{"compound": "TaWS4", "space_group": "P-6m2", "system": "on the lattice of TaWSe4", "method": "rev-vdW-DF2", "electronic DOS in a window of about ±0.2 eV centered on the Fermi energy [states/eV per atom]": 0.424}
{"compound": "TaTi3Si2Ge2", "space_group": "#47", "method": "SCAN", "electronic DOS in a window of about ±0.2 eV centered on the Fermi energy [states/eV per atom]": 0.542}
{"compound": "Bi2Sb2P3I3", "space_group": "#8", "system": "+1% biaxial strain in (001), no Poisson relaxation", "method": "PBE+D3(BJ)", "theoretical bandgap [eV]": 0.00}
{"compound": "CdZn4S5", "space_group": "I-4m2", "method": "HSE06 hybrid DFT", "theoretical minimum direct energy gap [eV]": 2.871, "experiment": "CdZn4S5 (alloy, F-43m): band gap = 3.25 eV (film, 190 nm, optical absorption)"}
{"compound": "KRbInAgCl6", "space_group": "#216", "method": "PET-OMat-S (machine-learned potential)", "average volume per atom [A^3/atom]": 29.1}
{"compound": "Mg2ZnO3", "space_group": "#164", "system": "-0.8% [1-100] uniaxial strain", "method": "rigid-ion Morse (force field)", "energy relative to the unstrained structure [meV atom⁻¹]": 0.505, "uniaxial stress (tension positive) [GPa]": -2.160}
{"compound": "B2 CoFe", "space_group": "Pm-3m", "system": "-1% uniaxial strain along [110]", "method": "DFT (PBE)", "softest optical mode frequency at q = 0 (negative if unstable) [cm^-1]": 238.0}
{"compound": "SnSi5C6", "space_group": "P3m1", "system": "at 4.5 GPa", "method": "r2SCAN meta-GGA", "hole effective mass m_h* harmonically averaged over directions [m_e]": 0.607}